DFT-PBE predicts that wurtzite InSb ([1-100] axis strained uniaxially by +2.4%) has a unit cell dimension a of 4.755 Å, a c lattice constant of 7.671 Å, a D_calc of 5.317 g/cm³, an average nearest-neighbor distance ⟨dNN⟩ of 2.879 Å, a shortest Sb–neighbor distance in the first coordination shell of 2.879 Å and a distance from antimony to the furthest atom in its first coordination sphere of 2.899 Å. In experiments on InSb (P63mc), a = 4.571, c = 7.522 Å (nanostructure, X-ray diffraction). In experiments on unstrained InSb (F-43m), the density is 5.77 g/cm³ (300 K).
DFT-r2SCAN gives SnPbGe2 (space group Pmn2_1) ((001) plane strained biaxially by -1%) a unit cell dimension a of 4.359 Å, a length of lattice vector b of 8.731 Å, a c lattice constant of 6.294 Å, a D_calc of 6.532 g/cm³, an average nearest-neighbor distance ⟨dNN⟩ of 2.667 Å and a shortest Pb–neighbor distance in the first coordination shell of 2.719 Å.